Pd4In2SnSb (space group Pm) by GGA-PBEsol -> formation energy per atom -0.51 eV atom⁻¹
zirconium lead cadmium carbide (Zr₄PbCdC₂) (space group P6̄m2) by GGA-PBEsol -> formation energy per atom -0.69 eV atom⁻¹
Sc-Ir-Zn compound Sc₂Ir₂Zn (space group Immm) by PET-OMat-S (machine-learned potential) -> compression modulus 138 GPa
barium cobalt niobium oxide (Ba₂CoNbO₆) (space group Fm3̄m) by HSE (remark: doubtful: two programs disagree under PBEsol) -> calculated direct band gap 3.291 eV
In-Sn compound In₃Sn (space group P6₃/mmc) by LDA (remark: doubtful) -> density of states within about 0.2 eV of the Fermi energy 0.480 states/eV per atom
1T-VSeS (space group P3m1) by r2SCAN+rVV10+SOC -> density of states within about 0.2 eV of the Fermi energy 0.810 states/eV per atom
C₅H₅Br₅ (space group P2₁/c) by PET-OMAD-S+D3(BJ) (machine-learned potential) -> volume 14.9 Å3/atom [experiment: volume 16.50 Å³/atom (150 K, diffraction)]
BaIn2SnO6 (space group R-3), on the lattice of SrIn2SnO6 by GGA-PBEsol -> elastic constant C33 154.4 GPa, elastic constant C44 34.97 GPa, ν (Hill average) 0.324, polycrystalline longitudinal elastic wave velocity vl 5.503 km s⁻¹, isotropic aggregate VS 2.807 km s⁻¹, elastic Debye temperature θD 375.1 K
Ca-In-Pb compound CaIn₂Pb (space group P4/mmm) by HSE (remark: without LO-TO splitting) -> highest-frequency Γ mode without LO–TO splitting 177 cm⁻¹
Al₂SbAs (space group P6̄m2) by AM05 -> calculated band-gap energy 0.00 eV
BiBaSe₂F (space group P4/nmm), uniaxial strain ε = +1% along [110] by HSE -> electron effective mass 0.15 m_e
Ru₂V₂Ti₂TaZr (space group P4̄m2) by LDA -> calculated band-gap energy 0.00 eV
Ta-Co compound Ta₄Co₅ (space group I4/mmm) by EAM (force field) (remark: without LO-TO splitting) -> highest-frequency Γ mode without LO–TO splitting 254 cm⁻¹
strontium yttrium gold sulfide (SrYAuS₃) (space group Cmcm) by GGA-PBEsol -> compression modulus 61 GPa
Cu-Ag-In compound Cu₃Ag₃In₂ (space group R3̄m), biaxial ε∥ = +3%, (101̄0) plane by HLE17 (remark: doubtful: the k-mesh, or the interpolation on it, may be too coarse) -> density of states within about 0.2 eV of the Fermi energy 0.276 states/eV per atom
V3FeAl2C2 (space group P3m1), -2% biaxial strain in the (0001) plane by GGA-PBEsol -> volume 11.2 Å3/atom
Ta-Co-Ni compound Ta₄CoNi (space group F222) by HSE (remark: doubtful: it includes the strain energy of another functional's geometry) -> ΔE relative to the Cmme configuration -4.205 meV/atom
gadolinium indium selenide (GdInSe₂) (space group R3̄m) by HSE -> calculated band-gap energy 1.07 eV
MgPb3Se2Te2 (space group Cmmm) by r²SCAN -> unit cell dimension a 8.780 Å, b lattice parameter 12.59 Å, c lattice constant 4.363 Å, D_calc 7.293 g/cc, avg. NN distance rNN 3.050 Å
Mn-Ni-Sn compound MnNiSn (space group P6₃/mmc) by r2SCAN-L (remark: doubtful: it includes the strain energy of another functional's geometry) -> formation energy per atom -0.11 eV atom⁻¹
perovskite CrYO₃, +1.6% [100] uniaxial strain, lateral dimensions fixed by GGA-PBEsol (remark: not the ground state; doubtful: the result may have an error that comes from the set-up or the analysis) -> electron effective mass 2.86 m_e
Nb₄TeS₇ (space group P3m1), under +3.38% shear between [112̄0] and [0001] by rev-vdW-DF2 -> calculated band-gap energy 0.00 eV
Ga₆C₃N₂ (space group R3̄m) by MACE-MPA-0 (machine-learned potential) -> min. optical phonon freq. at Γ (imag. as negative) 65.08 cm⁻¹
Tl2ZnF4 (space group I4/mmm) by G0W0+BSE -> RI at 589 nm (incl. excitons) 1.869